DFT results

According to r2SCAN, Nb₅Cr (space group Cmmm) has an atomic volume of 17.0 Å^3/atom.
At the PBEsol level, Au₂MgSiS₄ (space group Pmn2₁) shows an E_f of -0.55 eV atom⁻¹.
At the HSE06 level, MnP-type NiSi (space group Pnma) (-3% uniaxial strain along [001], other dimensions held) shows a calculated band gap of 0.00 eV. In experiments on unstrained NiSi (Pnma), the band gap is 0 eV (a metal, no gap).
According to r2SCAN+rVV10+SOC, CdSn₂As₂ (space group R3̄m) has an E_f of -0.10 eV atom⁻¹.
At the PBEsol level, Hf₄IrAu (space group P4/mmm) ([001] axis strained uniaxially by +2%) shows an electronic DOS in a window of about ±0.2 eV centered on the Fermi energy of 0.518 states/eV per atom, an E(ε) − E(0) of 2.378 meV/atom and a tension-positive uniaxial stress of 1.990 GPa.
At the r2SCAN+D3(BJ) level, NbSn₃S₈ (space group P3̄m1) (pressurized to 0.5 GPa) shows a volume change of -1.667 %.
At the PBEsol level, ordered ScZn₀.₇₅Cd₀.₂₅Sn (space group Imm2) (remark: without LO-TO splitting) shows an ω_max(Γ) of 225 1/cm.
According to PBEsol+DMFT, TiGe2 (space group P6222) has a max. long-lived d moment (PM state) of 0.112 μB, an instantaneous d-shell moment (maximum over sites) of 1.639 μB and a quasiparticle mass enhancement of 1.118.